First-principles data

Calculations on HfSnS2Se2 in Cm ((001) plane strained biaxially by +0.8%) with B3LYP yield a calculated band gap Eg of 1.02 eV.

With PET-OMat-S (machine-learned potential), we obtain for HfSi5C5Sn in P3m1 an elastic stiffness c44 of 99.21 GPa, a VRH Poisson's ratio of 0.186, a longitudinal sound speed in the polycrystalline material of 7.769 km/s, a polycrystalline shear wave velocity of 4.827 km/s and a Debye temperature ΘD from the average sound velocity of 670.8 K.

Calculations on LaGaGe (lanthanum gallium germanide) in P-6m2 with PBE yield a mean magnitude of the group velocity on the Fermi surface of 4.322 10⁵ m/s.

Calculations on SnGe in F-43m with revPBE (remark: doubtful) yield a DOS near EF (about ±0.2 eV) of 0.048 states/eV per atom.

With PW91, we obtain for GeHf3O8 in Cmcm (remark: doubtful: it includes the strain energy of another functional's geometry) a total energy with respect to the Pmmm-ordered phase of -4.603 meV/atom.

With rSCAN, we obtain for CoPd in R-3m (on the lattice of CoCu) a magnetic moment of 1.07 μB per atom. Experimentally, unstrained CoPd (alloy, Fm-3m) has a saturation moment per atom of 1.165 μB (magnetic induction).

With PBE, we obtain for ZrW2Mo intermetallic in P2/m a bulk modulus B0 of 219 GPa.

With PBEsol, we obtain for Al2AsSb in P3m1 a G_VRH of 31.92 GPa, an isotropic Young's modulus in the Voigt–Reuss–Hill (VRH) scheme of 81.48 GPa, an elastic stiffness c11 of 107.0 GPa, an elastic stiffness c12 of 41.24 GPa and an elastic stiffness c13 of 30.98 GPa.

With MACE-MPA-0 (machine-learned potential), we obtain for AgGaZr2O6 (silver gallium zirconium oxide) in P4/mmm a frequency of the lowest Γ-point optical mode (negative values denote imaginary frequencies) of -207.7 cm^-1.

With PBE+U, we obtain for Ni3SO6 in R-3 a magnetic moment of 0.00 μB per atom.

With HSE06@PBE, we obtain for a sheet of PdSe2 a calculated band gap Eg of 2.13 eV.

Calculations on Cd3Be3SSe5 in P3m1 with PBEsol (remark: doubtful: it includes the strain energy of another functional's geometry) yield a formation energy per atom of -0.59 eV/atom.

With LDA, we obtain for B2 CoFe in Pm-3m (P = 3 GPa) a DOS near EF (about ±0.2 eV) of 0.938 states/eV per atom, a mean magnitude of the group velocity on the Fermi surface of 3.108 10⁵ m/s, a spin polarization near the Fermi level of -65.62 % and a largest local magnetic moment (spin contribution) of 2.515 Bohr magnetons. In experiments on CoFe (Pm-3m) at ambient pressure, the ordered moment is 2.8 μB (for Fe, ordered alloy, approximate, neutron diffraction and magnetization).

Calculations on CsCdFeF6 in Imma with PBE+U yield a largest local magnetic moment (spin contribution) of 4.420 Bohr magnetons.

With optB88-vdW, we obtain for ScZn2Te3F in P-6m2 a cell volume per atom of 22.1 A^3/atom.

Calculations on 1T-tantalum diselenide in P-3m1 ((0001) plane strained biaxially by -1%) with r2SCAN+rVV10 yield a frequency of the lowest Γ-point optical mode (negative values denote imaginary frequencies) of 151.5 cm^-1.